First-principles data

Formula	Symmetry	System	measured	Functional	Result
Pb3B3O10N	Pnma	r2SCAN-optimized structure	-	r2SCANh	calculated minimum direct energy gap 4.38 eV
Cu3Au-type Cu3Pd	-	-	a = 3.7 Å (L1_2 (AuCu3 type), composition approximate)	BEEF-vdW	cell length a 3.758 Å
YbNaS2	R-3m	-	-	revPBE	formation energy -1.51 eV per atom
indium(I) bromide (InBr)	Cmcm	-	-	r²SCAN	cohesive energy 2.63 eV per atom
hcp Tb	P63/mmc	-	volume = 31.97 Å³/atom (diffraction)	GGA-PBE	V/N 32.5 A^3/atom
rutile GeO2	P42/mnm	-	volume = 9.23 Å³/atom (diffraction)	revTPSS	V/N 9.5 A^3/atom
Au2Hf	I4/mmm	-	-	HSE06+D3	formation energy -0.61 eV per atom
Bi2SrO6	P-31m	-	-	PBE0	formation energy -1.33 eV per atom